Computed values

PBE run on cubic TiBaO3, +2% isotropic strain within the (001) plane finished: mass per unit volume = 5.752 g cm⁻³, mean NN distance = 2.191 Å, min. Ba–1NN distance = 2.861 Å, distance from Ba to its farthest first-shell neighbor = 2.909 Å, lattice strain perpendicular to the (001) planes = -1.372 %; vs experiment: unstrained TiBaO3 (cubic, Pm-3m): density = 6.02 g/cm³
PBE run on Sn2AuAg2Cu [P-3m1, No. 164] finished: mass per unit volume = 10.04 g cm⁻³, mean NN distance = 2.907 Å, lattice parameter a = 4.771 Å, c-axis lattice parameter = 5.989 Å, Ag-site bond length averaged over the 11 nearest neighbours = 3.042 Å
PBEsol run on Nb3W [P2/m, No. 10] finished: mass per unit volume = 11.37 g cm⁻³, mean NN distance = 2.775 Å, lattice parameter a = 2.782 Å, unit-cell parameter b = 4.586 Å, c-axis lattice parameter = 5.378 Å, β angle of the conventional unit cell = 99.93 degrees
PBE run on Zr3Ti3CrN7 [Cm] finished: mass per unit volume = 6.273 g cm⁻³, mean NN distance = 2.135 Å, lattice parameter a = 9.825 Å, unit-cell parameter b = 4.430 Å, c-axis lattice parameter = 6.977 Å, β angle of the conventional unit cell = 98.52 degrees
PBE run on Mo2NbV2C5 [I4/mmm, No. 139] finished: mass per unit volume = 7.351 g cm⁻³, mean NN distance = 2.086 Å, lattice parameter a = 3.063 Å, c-axis lattice parameter = 21.52 Å, V-site bond length averaged over the 6 nearest neighbours = 2.133 Å
PBEsol run on cubic Heusler Mn3Ge [Fm-3m, No. 225] (remark: doubtful) finished: mass per unit volume = 8.647 g cm⁻³, mean NN distance = 2.456 Å, lattice parameter a = 5.671 Å, minimum distance from Mn to any other atom = 2.456 Å
PBEsol run on ordered PdGe0.5Si0.5 [Pmn21, No. 31] finished: mass per unit volume = 8.574 g cm⁻³, mean NN distance = 2.466 Å, lattice parameter a = 3.435 Å, unit-cell parameter b = 5.729 Å, c-axis lattice parameter = 6.171 Å, Pd-site bond length averaged over the 10 nearest neighbours = 2.693 Å
PBE run on omega-Ti finished: mass per unit volume = 4.634 g cm⁻³, mean NN distance = 2.707 Å, lattice parameter a = 4.581 Å, c-axis lattice parameter = 2.832 Å, minimum distance from Ti to any other atom = 2.645 Å; vs experiment: a = 4.625, c = 2.813 Å (ω); Ti (α (hcp), P63/mmc): density = 4.54 g/cm³ (293 K)
PBEsol run on TlAsI4 [Cmmm, No. 65] finished: mass per unit volume = 5.373 g cm⁻³, mean NN distance = 2.925 Å, lattice parameter a = 10.71 Å, unit-cell parameter b = 10.79 Å, c-axis lattice parameter = 4.210 Å, As-site bond length averaged over the 6 nearest neighbours = 2.864 Å
PBEsol run on Pt4FeAl3 [P3m1] finished: mass per unit volume = 13.27 g cm⁻³, mean NN distance = 2.561 Å, lattice parameter a = 2.847 Å, c-axis lattice parameter = 16.35 Å, Fe-site bond length averaged over the 12 nearest neighbours = 2.723 Å
PBE run on Li2AgP [Cmcm] finished: mass per unit volume = 3.761 g cm⁻³, mean NN distance = 2.512 Å, lattice parameter a = 7.531 Å, unit-cell parameter b = 6.513 Å, c-axis lattice parameter = 5.498 Å, P-site bond length averaged over the 10 nearest neighbours = 2.763 Å
PBEsol run on zinc-blende GaBi [F-43m] finished: mass per unit volume = 7.288 g cm⁻³, mean NN distance = 2.742 Å, lattice parameter a = 6.333 Å, Bi-site bond length averaged over the 4 nearest neighbours = 2.742 Å
PBE run on Zn4SSe2Te [Fmm2] finished: mass per unit volume = 4.999 g cm⁻³, mean NN distance = 2.440 Å
PBEsol run on LaO [Fm-3m, No. 225] finished: mass per unit volume = 7.794 g cm⁻³, mean NN distance = 2.546 Å, lattice parameter a = 5.092 Å, La-site bond length averaged over the 6 nearest neighbours = 2.546 Å; vs experiment: a = 5.144 Å (rock salt, phase prepared at high pressure)
LDA run on CSiO4 [P-6m2, No. 187] finished: mass per unit volume = 2.201 g cm⁻³, mean NN distance = 1.413 Å, lattice parameter a = 4.805 Å, c-axis lattice parameter = 7.854 Å, C-site bond length averaged over the 4 nearest neighbours = 1.355 Å
PBE run on Pb2ZrTiO6 [P4/mmm] finished: mass per unit volume = 7.911 g cm⁻³, mean NN distance = 2.162 Å, lattice parameter a = 4.100 Å, c-axis lattice parameter = 8.111 Å, Pb-site bond length averaged over the 12 nearest neighbours = 2.889 Å
PBE+D3(BJ) run on PbAs2Nb2O9 [I4/mmm] finished: mass per unit volume = 6.522 g cm⁻³, mean NN distance = 2.028 Å, lattice parameter a = 4.050 Å, c-axis lattice parameter = 21.32 Å, As-site bond length averaged over the 4 nearest neighbours = 2.034 Å
PBEsol run on Zn2AgAu [Fm-3m, No. 225], +1.6% isotropic strain within the (001) plane finished: mass per unit volume = 11.89 g cm⁻³, mean NN distance = 2.705 Å, min. Au–1NN distance = 2.705 Å, distance from Au to its farthest first-shell neighbor = 2.705 Å, lattice strain perpendicular to the (001) planes = -2.989 %
rev-vdW-DF2 run on SnSiC2 [P-6m2] finished: mass per unit volume = 4.161 g cm⁻³, mean NN distance = 1.955 Å, lattice parameter a = 3.385 Å, c-axis lattice parameter = 6.868 Å, Sn-site bond length averaged over the 3 nearest neighbours = 1.955 Å
PBEsol run on Sr2HfSnO6 [I4/m] finished: mass per unit volume = 7.069 g cm⁻³, mean NN distance = 2.164 Å, lattice parameter a = 5.698 Å, c-axis lattice parameter = 8.226 Å, Sn-site bond length averaged over the 6 nearest neighbours = 2.057 Å
PBE run on Ru2LaRbO6 [P4/mmm, No. 123] finished: mass per unit volume = 6.886 g cm⁻³, mean NN distance = 2.129 Å, lattice parameter a = 4.034 Å, c-axis lattice parameter = 7.744 Å, La-site bond length averaged over the 12 nearest neighbours = 2.703 Å
PBE run on cubic Pb2CoTeO6 (remark: not the ground state) finished: mass per unit volume = 8.782 g cm⁻³, mean NN distance = 2.150 Å, lattice parameter a = 8.078 Å, Co-site bond length averaged over the 6 nearest neighbours = 2.081 Å; vs experiment: density = 8.994 g/cm³ (cubic, single crystal, X-ray density from cell), a = 8.005 Å (diffraction)
PBE run on AlRbO2 [Fd-3m, No. 227], -1.5% isotropic strain within the (110) plane finished: mass per unit volume = 3.667 g cm⁻³, mean NN distance = 2.132 Å, min. Al–1NN distance = 1.737 Å, distance from Al to its farthest first-shell neighbor = 1.753 Å, lattice strain perpendicular to the (110) planes = 0.933 %
PBE+D3(BJ) run on AsPN2Br4 [Cm, No. 8] finished: mass per unit volume = 3.327 g cm⁻³, mean NN distance = 1.959 Å, lattice parameter a = 7.209 Å, unit-cell parameter b = 12.70 Å, c-axis lattice parameter = 4.946 Å, β angle of the conventional unit cell = 90.41 degrees